crystal & symmetry & system & theory & remark & result & experiment \\
\hline
Mg3Cd2Zn3Se8 & Pm & Sb_{Se} center (site 7 of 8), site fraction 1/16 & DD-PBE0 & - & calculated highest occupied to lowest unoccupied eigenvalue gap 0.000 eV & - \\
Ag2Ga2SeTe3 & C2 & Sb_{Te} center (site 2 of 2), site fraction 1/12 & DFT (PBEsol) & - & calculated highest occupied to lowest unoccupied eigenvalue gap 0.000 eV & - \\
HfTi2SnS8 & P3m1 & As_{S} center (site 6 of 8), site fraction 1/24 & rVV10 & - & calculated highest occupied to lowest unoccupied eigenvalue gap 0.000 eV & - \\
Ag3PS4 & Pmn21 & Co_{P} center, site fraction 1/4 & HSE06 hybrid DFT & - & calculated highest occupied to lowest unoccupied eigenvalue gap 1.004 eV & - \\
layered perovskite K2ZnF4 & - & O_{F} center (6-fold site), site fraction 1/20 & r2SCANh & - & calculated highest occupied to lowest unoccupied eigenvalue gap 2.528 eV; total spin magnetic moment of the cell 1 Bohr magnetons; largest atomic spin magnetic moment 0.846 Bohr magnetons & - \\
monoclinic BaCO3 & - & B_{C} center, site fraction 1/8 & DSH & - & calculated highest occupied to lowest unoccupied eigenvalue gap 5.345 eV; total spin magnetic moment of the cell 1 Bohr magnetons; largest atomic spin magnetic moment 0.406 Bohr magnetons & - \\
NaNiSO4F & C2/c & Vac_{F}× center, calculated in a cell of 32 atoms & HSE06 hybrid DFT & not the ground state & calculated highest occupied to lowest unoccupied eigenvalue gap 2.292 eV; total spin magnetic moment of the cell 7 Bohr magnetons; largest atomic spin magnetic moment 1.773 Bohr magnetons & - \\
In6PAs2Sb3 & Cm & - & HISS & - & calculated highest occupied to lowest unoccupied eigenvalue gap 0.033 eV & - \\
CsSnSb & P63mc & Si substituting for Sb, 1 in 8 & HSE06 hybrid DFT & - & calculated highest occupied to lowest unoccupied eigenvalue gap 0.000 eV; total spin magnetic moment of the cell 1 Bohr magnetons; largest atomic spin magnetic moment 0.122 Bohr magnetons & - \\
Fr6Ga8Sn & Cm & dopants far apart & HSE06 hybrid DFT & - & calculated highest occupied to lowest unoccupied eigenvalue gap 0.000 eV & - \\
Sc6AlN7 & I4/mmm & C_{N} center (site 2 of 4), 14.3% C doping & HSE06 hybrid DFT & - & calculated highest occupied to lowest unoccupied eigenvalue gap 0.000 eV & - \\
rock-salt PbSe & - & Ni_{Pb} center, site fraction 1/16 & BLYP & - & calculated highest occupied to lowest unoccupied eigenvalue gap 0.060 eV & - \\
Si13C & Imm2 & Vac_{Si}× center (site 3 of 7), calculated in a cell of 28 atoms & HSEsol & doubtful: the moment doesn't fit the electron count, so bands are partly filled on this k-mesh & calculated highest occupied to lowest unoccupied eigenvalue gap 0.000 eV; total spin magnetic moment of the cell 0.999 Bohr magnetons; largest atomic spin magnetic moment 0.305 Bohr magnetons & - \\
GdBi2O4Cl & P4/mmm & Sn_{Bi} center, 12.5% Sn-doped, under -3% (001) epitaxial strain & DD-r2SCANH & - & calculated highest occupied to lowest unoccupied eigenvalue gap 2.045 eV; total spin magnetic moment of the cell 27 Bohr magnetons; largest atomic spin magnetic moment 6.900 Bohr magnetons & - \\
stannite-type Cu2CdGeTe4 & - & - & vdW-DF3-opt1 & - & calculated highest occupied to lowest unoccupied eigenvalue gap 0.000 eV & - \\
Sc4RuZn & P4/mmm & - & DFT (PBEsol) & - & calculated highest occupied to lowest unoccupied eigenvalue gap 0.000 eV & - \\
TiBr2I & Amm2 & O_{i}× center, calculated in a cell of 32 atoms & HSE12s & - & calculated highest occupied to lowest unoccupied eigenvalue gap 1.467 eV & - \\
Ca2SnSe4 & Cmmm & - & N12-SX & - & calculated highest occupied to lowest unoccupied eigenvalue gap 1.241 eV & - \\
Ga4PAsSb2 & Pmm2 & As_{Ga}× center (next to 2 P and 2 Sb), calculated in a cell of 32 atoms & DFT (PBEsol) & - & calculated highest occupied to lowest unoccupied eigenvalue gap 0.095 eV & - \\
Cu2SiTe3 & Fdd2 & - & DFT-LDA & - & calculated highest occupied to lowest unoccupied eigenvalue gap 0.073 eV & - \\
CdHg3SeTe3 & Amm2 & Se_{i}× center, calculated in a cell of 32 atoms & DFT-LDA & - & calculated highest occupied to lowest unoccupied eigenvalue gap 0.071 eV & - \\
In2AsSb & P1 & - & WC & - & calculated highest occupied to lowest unoccupied eigenvalue gap 0.000 eV & - \\
Sn2Ge7Si3 & Cm & - & DFT (PBEsol) & - & calculated highest occupied to lowest unoccupied eigenvalue gap 0.000 eV & - \\
Rb2AsP2 & Fmmm & Se_{As} center, site fraction 1/6 & r2SCAN meta-GGA & - & calculated highest occupied to lowest unoccupied eigenvalue gap 0.151 eV & - \\
Sr3Al2Ge4 & C2/m & Zn_{Al} center, site fraction 1/6 & HSE06 hybrid DFT & - & calculated highest occupied to lowest unoccupied eigenvalue gap 0.000 eV & - \\
monoclinic Li3VF6 & - & Va_{F}× center (site 1 of 9), calculated in a cell of 60 atoms & HSE06 hybrid DFT & - & calculated highest occupied to lowest unoccupied eigenvalue gap 0.058 eV; total spin magnetic moment of the cell 13 Bohr magnetons; largest atomic spin magnetic moment 2.239 Bohr magnetons & - \\
In2GaAl3P6 & P3m1 & Pb_{In} center (site 1 of 2), site fraction 1/6 & LAK & - & calculated highest occupied to lowest unoccupied eigenvalue gap 0.117 eV & - \\
Fe3Al2Si3 & P-1 & Sn_{Si} center (11-fold site), 4.17% Sn doping & DFT (PBEsol) & - & calculated highest occupied to lowest unoccupied eigenvalue gap 0.178 eV; calculated widest band gap in the vicinity of the Fermi level 0.204 eV & undoped Fe3Al2Si3 (P-1): band gap = 0.18 eV (polycrystal, Arrhenius plot of resistivity) \\
Cu2ZnSnSe4 & I-42m & - & HSE06 hybrid DFT & - & calculated highest occupied to lowest unoccupied eigenvalue gap 0.715 eV & - \\
chalcopyrite CuAlS2 & - & Zr_{Al} center, site fraction 1/10 & DD-r2SCANH & - & calculated highest occupied to lowest unoccupied eigenvalue gap 1.962 eV; total spin magnetic moment of the cell 1 Bohr magnetons; largest atomic spin magnetic moment 0.572 Bohr magnetons & - \\
In2Ga5AlP8 & P3m1 & Vac_{In}× center (site 1 of 2), calculated in a cell of 48 atoms & r2SCAN meta-GGA & - & calculated highest occupied to lowest unoccupied eigenvalue gap 0.000 eV & - \\
Mg3Cd3Se4Te2 & P3m1 & Mg_{Se}× center (site 2 of 4), calculated in a cell of 48 atoms & HSE06 hybrid DFT & - & calculated highest occupied to lowest unoccupied eigenvalue gap 0.000 eV & - \\